Simulation summary

monoclinic Nd5Co2O12 (C2/m) was studied in r²SCAN (remark: 4f moments left out; the magnetic order is undecided), where its largest atomic moment equals 1.05 μB, its magnetisation equals 0.13 T, its size of the spin polarisation at Fermi level equals 100 % and its lead of parallel spins over the best other order equals 0.0 meV per magnetic atom.

tetragonal CuGaSiSe4 (I-4) was studied in HSE, where its theoretical band gap equals 2.66 eV.

Within HSE06+D3, rhombohedral DyBrF2 (R-3m) is found to have a volume of 16.9 Å³/atom.

Within r²SCAN, VMo3 (Fm-3m) is found to have an energy of formation of -0.10 eV/atom.

Within Boltzmann equation in the hybrid HSE06, orthorhombic auric oxide (Fdd2) (temperature: 300) is found to have a mean lattice thermal conductivity at 300 K by the Boltzmann equation in HSE06 of 44.15 W/(m K), a lattice thermal conductivity in its worst direction at 300 K by the Boltzmann equation in HSE06 of 23.24 W/(m K), a ratio of the best direction's lattice thermal conductivity to the worst's at 300 K by the Boltzmann equation in HSE06 of 2.65, a mean width of the phonons, as a share of their frequency, at 300 K by the Boltzmann equation in HSE06 of 0.50 % and a share of the lattice thermal conductivity that is tunnelling between modes at 300 K by the Boltzmann equation in HSE06 of 1.42 %.

Within r²SCAN, from the optical spectrum, cubic Li2Pd3B (P4332) is found to have a plasma energy of the free electrons of 2.82 eV.

Within GGA-PBEsol, orthorhombic Ti3OsB4 (Amm2) is found to have a shear modulus of 186 GPa and a Young's modulus of 451 GPa.

rhombohedral TmSc(BO3)2 (R-3) was studied in HSE (remark: 4f levels left out), where its theoretical least direct gap equals 6.61 eV.

Na3MoO4 (Pmn21) was studied in Boltzmann equation in r²SCAN+U (remark: without scattering by spins), where its ratio of the best direction's lattice thermal conductivity to the worst's at 300 K by the Boltzmann equation in r2SCAN+U equals 1.45, its lattice thermal conductivity in its worst direction at 300 K by the Boltzmann equation in r2SCAN+U equals 2.64 W/(m K) and its mean lattice thermal conductivity in r2SCAN+U at 300 K equals 3.37 W/(m K).

Within r²SCAN+rVV10, Ca4S3 (R-3m) is found to have a spin polarisation of the current, negative for the minority spin of 0.00 %, a root-mean-square Fermi velocity of 2.83 10⁵ m/s, a lowest plasma frequency of any direction of 0.59 eV, a resistivity times mean free path of 96.8 10⁻¹⁶ Ω m², a resistivity times mean free path, along the best axis of 70.7 10⁻¹⁶ Ω m² and a resistivity times mean free path, along the worst axis of 374.7 10⁻¹⁶ Ω m².

tetragonal spinel manganese orthotitanate was studied in r²SCAN+U, where its largest atomic moment equals 4.19 μB, its magnetisation equals 0.00 T and its lead of parallel spins over the best other order equals -42 meV per magnetic atom. In the lab, Mn2TiO4 (P4322) shows an ordered moment of 4.8 μB (α, for Mn, Mn II and Mn III sites, neutron diffraction). In the lab, Mn2TiO4 (spinel, Fd-3m) shows a saturation moment per atom of 0.0643 μB.

rhombohedral Co7Ni6 (R-3m) (j: 0.2, double counting: fixed, bands: r2scan, kelvin: 600) was studied in r²SCAN+DMFT at 600 K with J = 0.2 eV and a fixed double counting, where its resistivity's change with a tenth of the assumed scattering rate equals 39 % and its paramagnet's electronic thermal conductivity at 600 K by DMFT equals 35.8 W/(m K).

monoclinic SrRh4Si3 (P21/m) was studied in r²SCAN, where its volume equals 16.0 Å³/atom.

AlTe (P63/mmc) was studied in G₀W₀@r²SCAN (with r²SCAN's spin-orbit coupling added), where its theoretical least direct gap by G0W0 with spin-orbit coupling equals 2.88 eV and its theoretical excess of the least direct gap over the band gap by G0W0 with spin-orbit coupling equals 1.01 eV.

Within r²SCAN+D4, monoclinic SiSeS (P21/c) is found to have a shear modulus of 9 GPa and a Young's modulus of 22 GPa.

Within rev-vdW-DF2, trigonal lithium hexafluorozirconate is found to have a volume of 11.2 Å³/atom. In experiments on it, the volume is 11.12 Å³/atom (diffraction).